Simulation summary

At the r2SCAN+rVV10 level, La4BiPdSe3 (R3m) shows a ratio of the second-greatest to the greatest of the three principal plasma energies of 1, a share of sunlight that a flat surface absorbs of 60 %, a transmittance of daylight through a film 10 nm thick of 57 %, a plasmonic quality −ε1/ε2 at 633 nm of 0.00, a reflectance at 633 nm of 23 % and a contrast of the reflectance between polarisations at 633 nm of 0 points.
At the Ziman's formula (on r2SCAN's electron-phonon coupling, with PBEsol's spin-orbit correction) level, CaHf3B8 (P6/mmm) shows a rise of the phonon-limited resistivity with temperature at 300 K of 0.507 % per K.
At the r2SCAN, of the electrons alone, at long wavelengths level, K3CuO (Pm-3m) shows a birefringence of 0.000 and a refractive index of 2.197.
At the r2SCAN meta-GGA level, cotunnite hafnium oxide shows an electronic permittivity by r2SCAN of 5.32. Measurements on HfO2 (phase not stated) find an electronic permittivity of 4 (refractive index squared).
According to r2SCAN meta-GGA, Ba2Te7O16 (P1) has an energy of formation of -1.43 eV per atom.
According to r2SCAN+rVV10, Ba6CoSc2Ta3O18 (P-3m1) has an energy of formation of -3.33 eV per atom.
According to r2SCAN meta-GGA, half-Heusler HfNiSi has a calculated band gap of 0.85 eV.
According to optB86b-vdW, InF (indium monofluoride) (R3m) has a density of 5.18 g/cm³.
At the DFT (PBEsol) level, DyCu2In (Fm-3m) (compare: mixture) (remark: 4f levels left out) shows a volume in PBEsol of 17.33 Å³ per atom and a formation energy in PBEsol of -0.353 eV per atom. Measurements on DyCu2In (Fm-3m) find a volume of 17.91 Å³/atom (diffraction).
According to r2SCAN, from the optical spectrum, MgCu4Sn (F-43m) has a plasma energy of the free electrons of 4.27 eV.
According to r2SCAN meta-GGA, NiCuBe2 (Fm-3m) has a phonon-limited resistivity at 300 K along the best direction in r2SCAN of 5.26 μΩ cm, a ratio of the highest to the lowest resistivity by direction in r2SCAN of 1.00, a phonon-limited resistivity at 77 K by Ziman's formula in r2SCAN of 0.59 μΩ cm, a rise of the phonon-limited resistivity with temperature at 300 K in r2SCAN of 0.412 % per K, a Drude lifetime of the electrons at 300 K in r2SCAN of 12.7 fs and a plasma energy in r2SCAN of 8.56 eV.
At the r2SCAN meta-GGA level, TiV2B4(141) (Immm) shows a work function of 4.08 eV.